AlGaCu₂O₄ [P3̄m1, no. 164], neutral vacant O site (next to 3 Al and 1 Cu), 32-site supercell | HSEsol | computed maximum gap around the Fermi energy: 2.417 eV | computed E_gap (HOMO-LUMO): 2.417 eV [measured: undoped CuAl0.5Ga0.5O2 (alloy, R-3m): band gap 2.84 eV (optical absorption)]
Hf4CN3 [C2/m] | LDA | computed energy gap: 0.00 eV
Co₂TiZrSb₂ [P4̄m2, no. 115] | LAK (remark: doubtful: it includes the strain energy of another functional's geometry) | formation energy referenced to the F4̄3m phases of TiCoSb and ZrCoSb: 19.72 meV/atom
PAsO₄ [Pnma, no. 62], sheet, 1 layer thick | HSE06@PBE | computed E_g^dir: 6.244 eV